We ran HSE03 on InSiTe$_{3}$ [P$\bar{3}$1m, no. 162] and found that its calculated lowest direct bandgap is 1.123 eV and its median energy of optical transitions is 3.831 eV.
When C$_{5}$FeO$_{5}$ [C2/c, no. 15] is calculated with MN12-SX, the calculated lowest direct bandgap is 4.831 eV.
When InTe-I (+1.6% axial strain in the [001] direction) is calculated with DFT-HSE06, the calculated lowest direct bandgap is 0.431 eV and the median energy of optical transitions is 3.391 eV. Experimentally, unstrained InTe (tetragonal TlSe-type, I4/mcm) has a band gap of 0.4 eV (77 K, scanning tunnelling spectroscopy).
When SrCa2NP [P4/mmm] is calculated with DFT-HSE06, the calculated lowest direct bandgap is 1.172 eV.